{"compound": "W₂MoGe₂Si₄", "space_group": "Fmm2, #42", "system": "under +1.5% shear between [001] and [100]", "method": "rev-vdW-DF2", "calculated band gap [eV]": 0.00}
{"compound": "C₄H₁₂Br₆O₄Ta₂", "space_group": "P1̄, #2", "system": "at 1 GPa", "method": "r²SCAN+D3(BJ)", "calculated band gap [eV]": 2.81}
{"compound": "C10H6S2", "space_group": "P-1", "system": "at 1.5 GPa", "method": "HSE06+D3", "calculated band gap [eV]": 3.13}
{"compound": "C12H10Cl2ZnN2O4", "space_group": "P-1", "method": "HSE06+D3(BJ)", "calculated band gap [eV]": 3.65}
{"compound": "Ba₂TeSe", "space_group": "P4/mmm, #123", "method": "evGW0@r²SCAN", "calculated band gap [eV]": 2.17}
{"compound": "BiInF6", "space_group": "R-3", "method": "PBEsol", "remark": "doubtful: it relaxed to a cell whose proportions differ from the given one's by over 8%", "calculated band gap [eV]": 4.02}
{"compound": "K₂Ga₂As₃", "space_group": "P2₁/c, #14", "method": "PBEsol", "calculated band gap [eV]": 1.15}
{"compound": "Ti₂ZnGa", "space_group": "P4/mmm, #123", "system": "(001) plane strained biaxially by +2.4%", "method": "HSE06", "calculated band gap [eV]": 0.00}
{"compound": "CdMoF6", "space_group": "R-3", "system": "-0.8% biaxial strain in the (0001) plane", "method": "HSE06", "remark": "doubtful: it relaxed to a cell whose proportions differ from the given one's by over 8%", "calculated band gap [eV]": 2.32}
{"compound": "scandium phosphide", "space_group": "P6₃/mmc, #194", "system": "starting from the wurtzite structure", "experiment": "ScP (Fm-3m): band gap = 1.1 eV (p to d gap)", "method": "HSE06", "calculated band gap [eV]": 0.00}
{"compound": "RhRu₆Pt", "space_group": "P6̄m2, #187", "system": "same cell size and shape as RhCo₆Pt", "method": "PBEsol", "calculated band gap [eV]": 0.00}
{"compound": "double perovskite MgLa₂GeO₆", "system": "(0001) plane strained biaxially by -2%", "method": "HSE06", "calculated band gap [eV]": 5.98}
{"compound": "Ni2CuSn", "space_group": "Fm-3m", "system": "+3% uniaxial strain along [110], other dimensions held", "method": "SOGGA11", "calculated band gap [eV]": 0.00}
{"compound": "Sc₆SnGeS₄", "space_group": "C2/m, #12", "method": "HSEsol", "calculated band gap [eV]": 0.00}
{"compound": "ScCuAlSn", "space_group": "Pmmm, #47", "method": "PBEsol", "calculated band gap [eV]": 0.00}
{"compound": "Pt₈Sn", "space_group": "I4/mmm, #139", "method": "SG4", "calculated band gap [eV]": 0.00}
{"compound": "Cr₄Al₃", "space_group": "I4/mmm, #139", "system": "(001) plane strained biaxially by -0.8%", "method": "PBEsol+DMFT", "calculated band gap [eV]": 0.00}
{"compound": "WAs", "space_group": "Pnma", "system": "+1% biaxial strain in the (001) plane", "method": "r2SCAN", "calculated band gap [eV]": 0.00}
{"compound": "Na4HClBr2", "space_group": "P2/m", "method": "HSE06", "calculated band gap [eV]": 4.96}
{"compound": "Ta₅W₃", "space_group": "R32, #155", "method": "r2SCAN", "calculated band gap [eV]": 0.00}
{"compound": "Pt₁₆ZrBi", "space_group": "C2/m, #12", "method": "HSE06", "calculated band gap [eV]": 0.00}
{"compound": "W₃Co₄Ag", "space_group": "P3m1, #156", "system": "same cell size and shape as Ti₃Co₄Ag", "method": "PBEsol", "calculated band gap [eV]": 0.00}
{"compound": "HfTi₄S₁₀", "space_group": "P3̄m1, #164", "system": "(0001) plane strained biaxially by +1.5%", "method": "vdW-DF-cx", "remark": "doubtful: the gap is so narrow that the bands may be crossed or inverted", "calculated band gap [eV]": 0.11}
{"compound": "Pb₄CdTe₅", "space_group": "I4/mmm, #139", "method": "HSE06", "calculated band gap [eV]": 0.65}
{"compound": "LaCr₂Si₂", "space_group": "I4/mmm, #139", "system": "+0.8% strain applied along the [110] axis", "method": "r2SCAN", "calculated band gap [eV]": 0.00}
{"compound": "Li2BaSiO4", "space_group": "I-42m", "system": "-2% biaxial strain in the (100) plane", "method": "evGW@r²SCAN", "calculated band gap [eV]": 7.87}
{"compound": "Co₃Ni₄", "space_group": "R3, #146", "system": "under +1.5% shear between [11̄00] and [0001]", "method": "PBEsol+DMFT", "calculated band gap [eV]": 0.00}
{"compound": "CuAu-ordered copper gallium sulfide", "space_group": "P4̄m2, #115", "experiment": "CuGaS2 (I-42d): band gap = 2.43 eV", "method": "HSE06", "calculated band gap [eV]": 1.78}
{"compound": "PtSeO₄", "space_group": "Cmcm, #63", "method": "GW (G0W0 from HSE06)", "calculated band gap [eV]": 1.78}
{"compound": "Ba₃Au₂Zn₂P₄", "space_group": "P3̄m1, #164", "method": "PBEsol", "calculated band gap [eV]": 0.00}
{"compound": "ZrTiVTe₆", "space_group": "Cm, #8", "method": "r²SCAN+D3(BJ)", "remark": "not the ground state", "calculated band gap [eV]": 0.00}
{"compound": "copper gallium oxide", "space_group": "Pna2₁, #33", "system": "-0.8% strain applied along the [001] axis", "experiment": "unstrained CuGaO2 (Pna21): band gap = 1.47 eV (powder, diffuse reflectance absorption edge)", "method": "HSE06", "calculated band gap [eV]": 1.30}